In the lab, AlP (F-43m) shows a Vickers hardness of 9.4 GPa (zincblende) and a Debye temperature of 687 K (300 K). Within TPSS, zinc-blende AlP in F-43m is found to have a ν_VRH of 0.263, a Vickers hardness predicted by an empirical model of 7.290 GPa, a speed of sound (longitudinal, polycrystalline) of 8.037 km s⁻¹, a polycrystalline transverse sound velocity of 4.557 km s⁻¹ and a Debye temperature Θ_D from the average sound velocity of 549.4 K.

Measurements on PbTiO3 (tetragonal perovskite, P4mm) find a Poisson's ratio of 0.2. Measurements on PbTiO3 (P4mm) find a Debye temperature of 337 K (polycrystal, calorimetric, specific heat). Within PBEsol+U, cubic perovskite PbTiO3 is found to have a ν_VRH of 0.274, a speed of sound (longitudinal, polycrystalline) of 6.233 km s⁻¹, a polycrystalline transverse sound velocity of 3.479 km s⁻¹ and a Debye temperature Θ_D from the average sound velocity of 499.6 K.

In the lab, Si (Fd-3m) shows a Poisson's ratio of 0.23 (substrate, approximate), a Knoop hardness of 1150 kgf/mm², or 11.28 GPa (cubic, 298 K), a longitudinal speed of sound of 8.95 km/s (298 K, isotropic average from elastic moduli), a transverse speed of sound of 5.3 km/s (cubic) and a Debye temperature of 645 K (diamond, 300 K). Within r2SCAN meta-GGA, diamond cubic Si in Fd-3m is found to have a ν_VRH of 0.210, a Vickers hardness predicted by an empirical model of 10.48 GPa, a speed of sound (longitudinal, polycrystalline) of 9.035 km s⁻¹, a polycrystalline transverse sound velocity of 5.472 km s⁻¹ and a Debye temperature Θ_D from the average sound velocity of 662.0 K.

As measured, unstrained MgO (rock salt, Fm-3m) has a Poisson's ratio of 0.183 (300 K, Hill average from single-crystal constants, ultrasonic pulse). Within DFT-LDA, B3 MgO (same cell size and shape as ZnO) is found to have a ν_VRH of 0.350.

In experiments on InP (F-43m), the Poisson's ratio is 0.36, the microindentation hardness is 540 kgf/mm², the longitudinal speed of sound is 5.16 km/s, the transverse speed of sound is 3.1 km/s and the Debye temperature is 321 K (zincblende, 0 K). InP was studied in DFT-LDA, where its ν_VRH equals 0.295, its Vickers hardness predicted by an empirical model equals 5.121 GPa, its speed of sound (longitudinal, polycrystalline) equals 4.885 km s⁻¹, its polycrystalline transverse sound velocity equals 2.636 km s⁻¹ and its Debye temperature Θ_D from the average sound velocity equals 300.4 K.

Experiment gives Ag (Fm-3m) a Poisson's ratio of 0.37 (fcc, 298 K), a longitudinal speed of sound of 3640 m/s (fcc, 293 K), a transverse speed of sound of 1.61 km/s (polycrystal, 295 K) and a Debye temperature of 214 K (from elastic constants, from experimental elastic constants). Within DFT (PBE), Ag is found to have a ν_VRH of 0.363, a speed of sound (longitudinal, polycrystalline) of 3.602 km s⁻¹, a polycrystalline transverse sound velocity of 1.669 km s⁻¹ and a Debye temperature Θ_D from the average sound velocity of 214.2 K.

BaSe in Fm-3m (on the lattice of BaTe) was studied in r2SCAN meta-GGA, where its ν_VRH equals 0.143, its speed of sound (longitudinal, polycrystalline) equals 2.923 km s⁻¹, its polycrystalline transverse sound velocity equals 1.887 km s⁻¹ and its Debye temperature Θ_D from the average sound velocity equals 174.6 K.

In the lab, LuIn3 (Pm-3m) shows a Debye temperature of 151 K (AuCu3 type, single crystal, Bloch-Grüneisen fit to resistivity). LuIn3 in Pm-3m was studied in DFT (PBEsol), where its ν_VRH equals 0.306, its speed of sound (longitudinal, polycrystalline) equals 3.329 km s⁻¹, its polycrystalline transverse sound velocity equals 1.760 km s⁻¹ and its Debye temperature Θ_D from the average sound velocity equals 205.4 K.

Within RPBE, Mg3GaN in Pm-3m is found to have a ν_VRH of 0.212, a speed of sound (longitudinal, polycrystalline) of 6.480 km s⁻¹, a polycrystalline transverse sound velocity of 3.917 km s⁻¹ and a Debye temperature Θ_D from the average sound velocity of 507.4 K.

When ZnSe (F-43m) is measured, the Poisson's ratio is 0.28 (zinc blende), the longitudinal speed of sound is 4.58 km/s, the transverse speed of sound is 2.46 km/s and the Debye temperature is 270 K (calorimetric, T to 0 limit, from fit to heat capacity data). ZnSe was studied in DFT (PBEsol), where its ν_VRH equals 0.310, its speed of sound (longitudinal, polycrystalline) equals 4.406 km s⁻¹, its polycrystalline transverse sound velocity equals 2.313 km s⁻¹ and its Debye temperature Θ_D from the average sound velocity equals 273.5 K.

As measured, GaP (F-43m) has a Poisson's ratio of 0.244 (isotropic average of measured elastic constants), a Vickers hardness of 940 kgf/mm² (sphalerite, 50 g load, square pyramid), a longitudinal speed of sound of 6.3 km/s, a transverse speed of sound of 3.75 km/s and a Debye temperature of 445 K (zincblende). Within DFT (PBE), zinc-blende GaP in F-43m is found to have a ν_VRH of 0.242, a Vickers hardness predicted by an empirical model of 7.411 GPa, a speed of sound (longitudinal, polycrystalline) of 6.066 km s⁻¹, a polycrystalline transverse sound velocity of 3.536 km s⁻¹ and a Debye temperature Θ_D from the average sound velocity of 421.3 K.

As measured, CdS (hexagonal, P63mc) has a Poisson's ratio of 0.38 (293 K, polycrystal average from single-crystal data). As measured, CdS (wurtzite, P63mc) has a longitudinal speed of sound of 4.24 km/s, a transverse speed of sound of 1.84 km/s and a Debye temperature of 219 K (0 K). zinc-blende CdS was studied in DFT (PBEsol), where its ν_VRH equals 0.370, its speed of sound (longitudinal, polycrystalline) equals 4.207 km s⁻¹, its polycrystalline transverse sound velocity equals 1.911 km s⁻¹ and its Debye temperature Θ_D from the average sound velocity equals 220.6 K.

Mg4Se3S in Pm-3m was studied in optB88-vdW, where its ν_VRH equals 0.207, its speed of sound (longitudinal, polycrystalline) equals 5.778 km s⁻¹, its polycrystalline transverse sound velocity equals 3.512 km s⁻¹ and its Debye temperature Θ_D from the average sound velocity equals 423.0 K.

Measurements on Sn (Fd-3m) find a Debye temperature of 210 K (gray). Measurements on Sn (I41/amd) find a Poisson's ratio of 0.33 (293 K, annealed), a Knoop hardness of 6.8 kgf/mm² (10 g load, mechanically polished) and a longitudinal speed of sound of 3.3 km/s (isotropic). Measurements on Sn (β-Sn (white), I41/amd) find a transverse speed of sound of 1650 m/s (293 K). Within LAK, alpha-Sn is found to have a ν_VRH of 0.227, a Vickers hardness predicted by an empirical model of 3.580 GPa, a speed of sound (longitudinal, polycrystalline) of 3.601 km s⁻¹, a polycrystalline transverse sound velocity of 2.140 km s⁻¹ and a Debye temperature Θ_D from the average sound velocity of 209.7 K.

Experiment gives AgI (phase not stated) a longitudinal speed of sound of 2.29 km/s (298 K) and a transverse speed of sound of 0.88 km/s (298 K). Experiment gives AgI (zincblende, F-43m) a Debye temperature of 134 K. Experiment gives AgI (β, P63mc) a Poisson's ratio of 0.4. Within PBE+D3, NaCl-type AgI is found to have a ν_VRH of 0.356, a speed of sound (longitudinal, polycrystalline) of 2.819 km s⁻¹, a polycrystalline transverse sound velocity of 1.333 km s⁻¹ and a Debye temperature Θ_D from the average sound velocity of 146.0 K.

Experiment gives SrZrO3 (Pnma) a Poisson's ratio of 0.25. Within DFT (PBE), cubic SrZrO3 is found to have a ν_VRH of 0.251, a speed of sound (longitudinal, polycrystalline) of 7.307 km s⁻¹, a polycrystalline transverse sound velocity of 4.215 km s⁻¹ and a Debye temperature Θ_D from the average sound velocity of 568.9 K.

Experiment gives BaRh2 (Fd-3m) a Debye temperature of 178 K (calorimetric, T³ term of the low-temperature heat capacity). BaRh2 in Fd-3m was studied in DFT (PBE), where its ν_VRH equals 0.351, its speed of sound (longitudinal, polycrystalline) equals 3.949 km s⁻¹, its polycrystalline transverse sound velocity equals 1.892 km s⁻¹ and its Debye temperature Θ_D from the average sound velocity equals 228.7 K.

In experiments on InN (wurtzite, P63mc), the Debye temperature is 660 K (calorimetric, calorimetry). rock-salt InN was studied in WC, where its ν_VRH equals 0.256, its speed of sound (longitudinal, polycrystalline) equals 6.126 km s⁻¹, its polycrystalline transverse sound velocity equals 3.506 km s⁻¹ and its Debye temperature Θ_D from the average sound velocity equals 499.3 K.

Within DFT (PBE), ordered Na0.75Li0.25I in P-43m is found to have a ν_VRH of 0.403, a speed of sound (longitudinal, polycrystalline) of 2.275 km s⁻¹, a polycrystalline transverse sound velocity of 0.917 km s⁻¹ and a Debye temperature Θ_D from the average sound velocity of 88.57 K.

Measurements on AlAs (F-43m) find a Poisson's ratio of 0.3 (zincblende), a Knoop hardness of 5 GPa, a longitudinal speed of sound of 5.7 km/s (approximate, derived from GaAs/AlAs superlattice line frequencies with elastic model, along growth axis, Raman folded acoustic phonons) and a Debye temperature of 417 K (sphalerite). Within DFT (PBEsol), AlAs is found to have a ν_VRH of 0.267, a Vickers hardness predicted by an empirical model of 6.010 GPa, a speed of sound (longitudinal, polycrystalline) of 5.809 km s⁻¹, a polycrystalline transverse sound velocity of 3.278 km s⁻¹ and a Debye temperature Θ_D from the average sound velocity of 382.6 K.

In the lab, unstrained ScN (Fm-3m) shows a Debye temperature of 721 K. rock-salt ScN (same cell size and shape as HfN) was studied in DFT (PBEsol), where its ν_VRH equals 0.178, its speed of sound (longitudinal, polycrystalline) equals 9.687 km s⁻¹, its polycrystalline transverse sound velocity equals 6.062 km s⁻¹ and its Debye temperature Θ_D from the average sound velocity equals 882.1 K.

Within r2SCAN meta-GGA, NbRu2Al in Fm-3m is found to have a ν_VRH of 0.272, a speed of sound (longitudinal, polycrystalline) of 6.859 km s⁻¹, a polycrystalline transverse sound velocity of 3.837 km s⁻¹ and a Debye temperature Θ_D from the average sound velocity of 519.2 K.

pyrochlore Cd2Sb2O7 was studied in DFT (PBEsol), where its ν_VRH equals 0.284, its speed of sound (longitudinal, polycrystalline) equals 6.366 km s⁻¹, its polycrystalline transverse sound velocity equals 3.498 km s⁻¹ and its Debye temperature Θ_D from the average sound velocity equals 500.1 K.

In the lab, LaAl2 (Fd-3m) shows a Debye temperature of 374 K (cubic Laves). MgCu2-type LaAl2 was studied in DFT (PBEsol), where its ν_VRH equals 0.224, its speed of sound (longitudinal, polycrystalline) equals 5.283 km s⁻¹, its polycrystalline transverse sound velocity equals 3.153 km s⁻¹ and its Debye temperature Θ_D from the average sound velocity equals 371.8 K.

As measured, Ge (Fd-3m) has a Poisson's ratio of 0.26 (diamond, 300 K), a microindentation hardness of 7.8 GPa, a longitudinal speed of sound of 5.41 km/s, a transverse speed of sound of 3.1 km/s (293 K) and a Debye temperature of 378 K (diamond cubic, calorimetric, from low-temperature heat capacity). Within r2SCAN meta-GGA, diamond-cubic Ge in Fd-3m is found to have a ν_VRH of 0.199, a Vickers hardness predicted by an empirical model of 8.295 GPa, a speed of sound (longitudinal, polycrystalline) of 5.271 km s⁻¹, a polycrystalline transverse sound velocity of 3.230 km s⁻¹ and a Debye temperature Θ_D from the average sound velocity of 373.8 K.

In the lab, LiF (Fm-3m) shows a Poisson's ratio of 0.22 (rocksalt, single crystal), a longitudinal speed of sound of 7.203 km/s (rock salt, 297 K, adiabatic, Hill average from single-crystal constants, resonance), a transverse speed of sound of 4.285 km/s (rock salt, 297 K, adiabatic, Hill average from single-crystal constants, resonance) and a Debye temperature of 735 K (cubic). LiF was studied in DFT-LDA, where its ν_VRH equals 0.211, its speed of sound (longitudinal, polycrystalline) equals 7.689 km s⁻¹, its polycrystalline transverse sound velocity equals 4.653 km s⁻¹ and its Debye temperature Θ_D from the average sound velocity equals 782.9 K.

CsCl-type AlRh (same cell size and shape as FeRh) was studied in optB88-vdW, where its ν_VRH equals 0.308, its speed of sound (longitudinal, polycrystalline) equals 6.258 km s⁻¹, its polycrystalline transverse sound velocity equals 3.296 km s⁻¹ and its Debye temperature Θ_D from the average sound velocity equals 460.8 K.

In the lab, C (Fd-3m) shows a Poisson's ratio of 0.07 (diamond, CVD), a Vickers hardness of 100 GPa (diamond, nominal value), a longitudinal speed of sound of 18000 m/s (diamond), a transverse speed of sound of 12.8 km/s (diamond) and a Debye temperature of 1860 K (diamond, approximate). Within DFT-LDA, cubic diamond (C) is found to have a ν_VRH of 0.077, a Vickers hardness predicted by an empirical model of 79.78 GPa, a speed of sound (longitudinal, polycrystalline) of 18.03 km s⁻¹, a polycrystalline transverse sound velocity of 12.21 km s⁻¹ and a Debye temperature Θ_D from the average sound velocity of 2229 K.

As measured, SnSb (rhombohedral, incommensurately modulated superlattice, R-3m) has a Debye temperature of 208 K (calorimetric, specific heat). Within MS2, rock-salt SnSb in Fm-3m is found to have a ν_VRH of 0.297, a speed of sound (longitudinal, polycrystalline) of 3.786 km s⁻¹, a polycrystalline transverse sound velocity of 2.034 km s⁻¹ and a Debye temperature Θ_D from the average sound velocity of 222.7 K.

Zn4SO7 in F-43m was studied in DFT-LDA, where its ν_VRH equals 0.394, its speed of sound (longitudinal, polycrystalline) equals 6.316 km s⁻¹, its polycrystalline transverse sound velocity equals 2.643 km s⁻¹ and its Debye temperature Θ_D from the average sound velocity equals 397.9 K.

Within DFT (PBE), BaCaTi2O6 in Fm-3m (same cell size and shape as BaSrTi2O6) is found to have a ν_VRH of 0.233, a speed of sound (longitudinal, polycrystalline) of 7.734 km s⁻¹, a polycrystalline transverse sound velocity of 4.562 km s⁻¹ and a Debye temperature Θ_D from the average sound velocity of 645.1 K.

Within DFT (PBE), TiNbRu2 in Fm-3m is found to have a ν_VRH of 0.366, a speed of sound (longitudinal, polycrystalline) of 5.801 km s⁻¹, a polycrystalline transverse sound velocity of 2.667 km s⁻¹ and a Debye temperature Θ_D from the average sound velocity of 360.4 K.